DFT results

ordered Ga<sub>0.75</sub>Al<sub>0.25</sub>N (space group No. 38), +3% uniaxial deformation along [001] by DD-PBE0 -> computed band gap 3.48 eV [measured: Ga0.75Al0.25N (alloy, amorphous): optical gap = 4.1 eV (film, from transmission cutoff near 300 nm, UV-visible transmission)]
SeF4 (space group P21), at 1 GPa by SCAN0 -> computed band gap 6.80 eV
RuNi2Zn3 (space group P4/mmm) by r²SCAN -> computed band gap 0.00 eV
BeZnSeTe (space group No. 25), +3.6% axial strain along [001] at fixed cross-section by DD-r²SCANH (remark: doubtful: the step to a band edge, which was taken from another method's bands, may not hold here) -> computed band gap 2.56 eV
B<sub>2</sub>PSb (space group No. 160) by HSE -> computed band gap 0.90 eV
ordered VCoSi<sub>0.25</sub>Ge<sub>0.75</sub> (space group No. 215), at 4 GPa by AK13 -> computed band gap 0.80 eV
W<sub>2</sub>NiAl<sub>3</sub> (space group No. 166), -3% uniaxial deformation along [0001] by DFT-LDA -> computed band gap 0.00 eV
MnW<sub>5</sub>Si<sub>2</sub> (space group No. 115) by GGA-PBEsol -> computed band gap 0.00 eV
GeTiO<sub>4</sub> (space group No. 9), (100) plane strained biaxially by +2% by GW (G₀W₀@r²SCAN) (remark: doubtful: the cells may differ in a second way, such as a distortion that only some of them made, so their differences needn't come from the stated change) -> computed band gap 7.03 eV
ordered AgGaS<sub>0.5</sub>Se<sub>1.5</sub> (space group No. 5) by r²SCAN -> computed band gap 1.06 eV
CaMg<sub>2</sub>CdO<sub>4</sub> (space group No. 65), (001) in-plane biaxial strain of +3%, no out-of-plane cell relaxation by DFT-LDA -> computed band gap 1.84 eV
CdIn<sub>2</sub>GeAs<sub>4</sub> (space group No. 121) by HSE -> computed band gap 0.47 eV
ZnF2 (space group P42/mnm), on the lattice of MgF2 by HSE06@PBE -> computed band gap 6.22 eV [measured: unstrained ZnF2 (P42/mnm): band gap = 7.0 eV]
wurtzite gallium nitride (space group No. 186) by HSE -> computed band gap 3.19 eV [measured: band gap = 3.5 eV (hexagonal, 0 K)]
ordered Al<sub>0.25</sub>In<sub>0.75</sub>P (space group No. 215), -1% uniaxial deformation along [111] by PBE0 -> computed band gap 2.69 eV [measured: Al0.25In0.75P (alloy, P63mc): band gap = 2.05 eV (nanostructure, 300 K, cathodoluminescence)]
HfVW2 (space group F-43m) by HSEsol -> computed band gap 0.00 eV
Li<sub>2</sub>MgCl<sub>2</sub>Br<sub>2</sub> (space group No. 65) by HSE -> computed band gap 6.28 eV
ordered Cs<sub>0.5</sub>Na<sub>0.5</sub>MgSb<sub>0.5</sub>As<sub>0.5</sub> (space group No. 44) by r²SCAN+rVV10 -> computed band gap 1.18 eV
Zr3PtRh2Zn3 (space group P-62m) by DFT-LDA -> computed band gap 0.00 eV
W<sub>2</sub>PtNi (space group No. 25) by PBEsol+DMFT -> computed band gap 0.00 eV
Ca<sub>3</sub>Ti<sub>2</sub>O<sub>7</sub> (space group No. 139), keeping the Sr<sub>3</sub>Ti<sub>2</sub>O<sub>7</sub> lattice by r²SCAN -> computed band gap 2.26 eV [measured: unstrained Ca3Ti2O7 (Cmc21): band gap = 3.94 eV (single crystal, 300 K, optical absorption)]
ScCo3B2 (space group P6/mmm) by GGA-PBEsol -> computed band gap 0.00 eV
monoclinic hafnium oxide, -2.4% uniaxial deformation along [100] by HSE -> computed band gap 5.74 eV [measured: unstrained HfO2 (monoclinic, P21/c): band gap = 5.8 eV]
ordered AlAs<sub>0.4</sub>P<sub>0.6</sub> (space group No. 160) by GW (G₀W₀@HSE06) -> computed band gap 2.29 eV
Cs2SrMgBi2 (space group P-4m2) by HSE -> computed band gap 1.06 eV
CaAgSbO<sub>4</sub> (space group No. 82), keeping the CaAgAsO<sub>4</sub> lattice by GGA-PBEsol -> computed band gap 0.61 eV
MgGeO3 (space group P21/m), +2.4% biaxial strain in the (001) plane by HSE06+D3 -> computed band gap 5.01 eV [measured: unstrained MgGeO3 (Pbca): optical gap = 5.68 eV (polycrystal, 295 K, diffuse reflectance)]
VSi (space group No. 198), keeping the WSi lattice by r²SCAN -> computed band gap 0.00 eV
w-boron arsenide, (10-10) plane strained biaxially by +0.5% by DD-r²SCANH -> computed band gap 1.77 eV [measured: unstrained BAs (F-43m): band gap = 1.8 eV (approximate value)]
chalcopyrite ZnGeAs2 (space group I-42d), -2% uniaxial strain along [100] by GW (G₀W₀@HSE06) -> computed band gap 1.30 eV [measured: unstrained ZnGeAs2 (I-42d): band gap = 1.15 eV]
L11 CuNi (space group No. 166) by PBEsol+DMFT -> computed band gap 0.00 eV
Ba<sub>2</sub>CuAgO<sub>8</sub> (space group No. 1) by GGA-PBEsol (remark: doubtful: it relaxed to a cell whose proportions differ from the given one's by over 8%) -> computed band gap 0.77 eV